DFT results

Within r2SCAN, L12 Pd3Fe (spin-polarized, FM) is found to have a length of lattice vector a of 3.863 Å, a crystallographic density D_x of 10.81 g/cc and a mean nearest-neighbour distance of 2.731 Å. In the lab, Pd3Fe (ordered AuCu3 type, Pm-3m) shows a = 3.854 Å (296 K, X-ray powder diffraction).
trigonal ordered Mg0.5Zn0.5Se0.25Te0.75 (P3m1, No. 156) was studied in PBEsol, where its calculated min. direct gap equals 1.423 eV.
Within HSE06, rhombohedral Mg2Pb3Se5 (R-3m, No. 166) is found to have a calculated E_gap of 0.7 eV.
Within HSE06, rhombohedral OsLiBr6 (R-3m, No. 166) (at p = 1 GPa) is found to have a largest on-site spin moment of 2.199 Bohr magnetons.